Within PBEsol, Pb2HfSnO6 (space group I4mm) (at 2 GPa) is found to have a V/N of 14 A^3/atom. Within PET-OMAD-S (machine-learned potential), Hf3GeO8 (space group P-43m) is found to have a V/N of 10 A^3/atom. B20 RuSi (biaxial ε∥ = +1.2%, (001) plane) was studied in LDA, where its V/N equals 13 A^3/atom. intermetallic TiTa (space group P4/mmm, #123) was studied in LDA, where its V/N equals 17 A^3/atom. Within SevenNet-0 (machine-learned potential), scandium indium gallium oxide (ScInGa2O6) (space group P3m1, #156) (at a pressure of 4 GPa) is found to have a V/N of 12 A^3/atom. Within PBE, lithium titanium oxide (LiTiO3) (space group P4mm, #99) is found to have a V/N of 12 A^3/atom. rutile NiF2 (space group P42/mnm) was studied in r2SCAN, where its V/N equals 11 A^3/atom. In experiments on it, the volume is 11.11 Å³/atom (diffraction). Within rigid-ion Morse (force field), α-PbO2-type GeO2 is found to have a V/N of 9 A^3/atom. Experiment gives GeO2 (P42/mnm) a volume of 9.23 Å³/atom (diffraction). Within PBE, GaAl2AsSb2 (space group P3m1) (+2% biaxial strain in the (11-20) plane) is found to have a V/N of 29 A^3/atom. Within revPBE+D3(BJ), MgZnO2 (space group R-3m) is found to have a V/N of 10 A^3/atom. strontium hafnium niobium oxide (Sr2HfNbO6) (space group P4/mmm, #123) was studied in MACE-MPA-0 (machine-learned potential), where its V/N equals 14 A^3/atom. Within PBEsol, C15 ScAl2 (space group Fd-3m, #227) (+0.75% uniaxial deformation along [111]) is found to have a V/N of 18 A^3/atom.